| Formula | Space group | System | Method | Computed minimum vertical band gap [eV] | observed |
|---|---|---|---|---|---|
| SbAsTe3 | Pnma | - | r²SCAN+D3(BJ) | 0.684 | - |
| YSiO | R-3m | (11-20) surface, 7.5 Å film | HSE06 hybrid DFT | 0.296 | - |
| cubic NaPbIrH6(110) surface | #216 | film thickness 10.4 Å | DFT-LDA | 1.951 | - |
| orthorhombic Ga2Al3As3Sb2(100) surface | #44 | film thickness 4.1 Å | DFT-LDA | 1.021 | - |
| PbSnS3 | Pnma | (010) surface, 3.9 Å film | r2SCAN meta-GGA | 2.927 | bulk PbSnS3 (orthorhombic, Pnma): band gap 1.05 eV |
| orthorhombic MgZn3O4(010) surface | #63 | film thickness 7.8 Å | HSE12s | 0.781 | MgZn3O4 (alloy, P63mc): band gap 3.83 eV (film, optical absorption) |
| monoclinic BaSn5Te6(010) surface | #12 | film thickness 13.6 Å | r2SCAN meta-GGA | 0.719 | - |
| orthorhombic MgHgS2(010) surface | #26 | film thickness 7.0 Å | HSE06 hybrid DFT | 2.706 | - |
| La2WN4 | Fddd | (001) surface, 9.8 Å film | r²SCAN+SOC | 1.625 | - |
| InSnI3 | C2/m | (110) surface, 8.6 Å film | HISS+SOC | 2.808 | - |
| orthorhombic HgZnS2(010) surface | #31 | film thickness 8.0 Å | HSE06 hybrid DFT | 2.324 | - |
| In2GaPSb2 | P3m1 | (11-20) surface, 6.5 Å film | HSE06 hybrid DFT | 1.073 | - |